Computed values

Compound	Space group	System	Functional	Result	observed
Au1 Ba2 Ca1	P4/mmm, tetragonal	-	BEEF-vdW	DOS near EF (about ±0.2 eV) 1.137 states/eV per atom; average Fermi velocity 3.069 10⁵ m/s	-
Bi1 K1 O2	C2/c, monoclinic	+1% biaxial strain in the (010) plane	r²SCAN	average volume per atom 19.3 Å^3/atom	unstrained Bi1 K1 O2 (C2/c): volume 18.92 Å³/atom (diffraction)
B2 rhodium aluminide	Pm3̄m, cubic	-2% biaxial strain in the (110) plane	r²SCAN	DOS near EF (about ±0.2 eV) 0.264 states/eV per atom; average Fermi velocity 5.780 10⁵ m/s; ΔE vs. the undeformed cell 14.48 meV/atom; average in-plane stress (σxx + σyy)/2 (tensile > 0) -9.201 GPa	-
ordered In₀.₂₅Ga₀.₂₅Al₀.₅P	P4̄2m, tetragonal	+2.4% uniaxial strain along [001]	r²SCAN	calculated min. direct gap 1.759 eV	-